ordered In0.125Ga0.875Se0.5S0.5 (space group Cm, monoclinic) (+2% axial strain in the [010] direction) was studied in PBE+D3, where its average volume per atom equals 24.7 A^3/atom.
the barium iron tantalum oxide Ba2FeTaO6 (space group P4/mmm, tetragonal) (-1.5% axial strain in the [110] direction) was studied in DFT (r2SCAN) (remark: not the ground state), where its average volume per atom equals 13.4 A^3/atom.
Within DFT-PBEsol, In3Ga2Sb5 (space group Cm) (-1.2% uniaxial strain along [100]) is found to have an average volume per atom of 31.9 A^3/atom.
HfNbCN (space group P4/mmm) (+0.5% biaxial strain in the (001) plane) was studied in DFT-PBE, where its average volume per atom equals 11.6 A^3/atom.
2H-Si0.5Ge0.5 (-1.2% axial strain in the [0001] direction) was studied in DFT (r2SCAN), where its average volume per atom equals 21.1 A^3/atom.
ordered GaTe0.5Se0.5 (space group R3m, rhombohedral) was studied in PET-OMAD-S+D3(BJ) (machine-learned potential), where its average volume per atom equals 25.4 A^3/atom.
beta-GaAlO3 (space group C2/m, monoclinic) (+2.4% equibiaxial strain in (010)) was studied in DFT-PBE, where its average volume per atom equals 10.8 A^3/atom.
Ca2Sb (space group I4/mmm) was studied in PET-MAD-S 1.6 (machine-learned potential), where its average volume per atom equals 31.3 A^3/atom. In the lab, Ca2Sb (I4mm) shows a volume of 30.04 Å³/atom (diffraction).
Within PBE+U, the gadolinium rhodium silicide GdRh3Si7 (space group R-3c, rhombohedral) is found to have an average volume per atom of 15.4 A^3/atom.
Within DFT-PBEsol, Ge1 Mg1 N2 (space group P3m1, trigonal) (-0.8% equibiaxial strain in (0001)) is found to have an average volume per atom of 11.8 A^3/atom.
the magnesium cobalt vanadium oxide MgCo3V4O12 (space group C2/m, monoclinic) was studied in PBE+U, where its average volume per atom equals 10.2 A^3/atom.
TiMoSi (space group P-62m) was studied in DFT-PBEsol, where its average volume per atom equals 14.7 A^3/atom.
Within DFT-PBE, the hafnium zirconium niobium oxide HfZr2NbO8 (space group Pmm2, orthorhombic) (+3.6% equibiaxial strain in (001)) is found to have an average volume per atom of 11.9 A^3/atom.
Within DFT (r2SCAN), the zirconium tantalum niobium nitride ZrTa2Nb2N5 (space group I4/mmm, tetragonal) is found to have an average volume per atom of 11.0 A^3/atom.
Within PET-OMat-S (machine-learned potential), the indium gallium antimonide In2GaSb3 (space group Imm2, orthorhombic) is found to have an average volume per atom of 34.3 A^3/atom.
Within DFT-PBE, the cadmium zinc oxide CdZn2O3 (space group P3m1, trigonal) (+2% equibiaxial strain in (0001)) is found to have an average volume per atom of 14.0 A^3/atom.
the gallium carbide Ga4C3 (space group R-3m, rhombohedral) was studied in SevenNet-0 (machine-learned potential), where its average volume per atom equals 12.9 A^3/atom.
Ti2Ni2AlP (space group R3m) was studied in PET-OMat-S+D3(BJ) (machine-learned potential), where its average volume per atom equals 14.1 A^3/atom.
Within PET-OMAD-S (machine-learned potential), GaHg intermetallic (space group P213, cubic) is found to have an average volume per atom of 21.4 A^3/atom.
ordered Sc0.4Ga0.4Al0.2N (space group C2/m, monoclinic) was studied in MACE-MPA-0+D3(BJ) (machine-learned potential), where its average volume per atom equals 10.0 A^3/atom.
Within DFT-PBE, ordered Cd0.5Zn0.5S0.5Se0.5 (space group P3m1, trigonal) is found to have an average volume per atom of 25.0 A^3/atom.
the hafnium niobium vanadium carbide HfNb2VC4 (space group R3m, rhombohedral) was studied in rev-vdW-DF2, where its average volume per atom equals 11.0 A^3/atom.
ordered Zn0.5Hg0.5S0.5Se0.5 (space group Pmm2, orthorhombic) (+1.5% equibiaxial strain in (001)) was studied in SCAN, where its average volume per atom equals 24.2 A^3/atom.
the palladium chloride PdCl2 (space group C2/m, monoclinic) was studied in rev-vdW-DF2, where its average volume per atom equals 23.2 A^3/atom. Experiment gives PdCl2 (Pnnm) a volume of 23.33 Å³/atom (diffraction).
C1 Si9 (space group Cm, monoclinic) was studied in PET-OMat-S (machine-learned potential), where its average volume per atom equals 18.0 A^3/atom.
Au8S (space group Immm) (started as Imm2) was studied in DFT-PBEsol, where its average volume per atom equals 18.7 A^3/atom.
Cd6 S3 Se2 Te1 (space group Cm, monoclinic) (+1% equibiaxial strain in (001)) was studied in DFT (r2SCAN), where its average volume per atom equals 28.2 A^3/atom.
Within r²SCAN+D3(BJ), CsCl-type CsAu (+2.4% axial strain in the [001] direction) is found to have an average volume per atom of 37.8 A^3/atom. As measured, unstrained CsAu (Pm-3m) has a volume of 38.60 Å³/atom (293 K, diffraction).
the yttrium aluminum oxide YAlO3 (space group R-3, rhombohedral) (at 4 GPa) was studied in DFT-PBEsol, where its average volume per atom equals 11.0 A^3/atom. In experiments on YAlO3 (P63/mmc) at ambient pressure, the volume is 12.34 Å³/atom (diffraction).
Within SevenNet-l3i5+D3(BJ) (machine-learned potential), natrite (Na2CO3) is found to have an average volume per atom of 11.4 A^3/atom. When Na2CO3 (C2/m) is measured, the volume is 11.56 Å³/atom (295 K, diffraction).
Within PET-OMAD-S (machine-learned potential), ordered Al0.8Ga0.2P0.8Sb0.2 (space group Cm, monoclinic) (-1.5% equibiaxial strain in (001)) is found to have an average volume per atom of 21.5 A^3/atom.
Mg3Li2Au intermetallic (space group P-3m1, trigonal) was studied in DFT-PBEsol, where its average volume per atom equals 17.9 A^3/atom.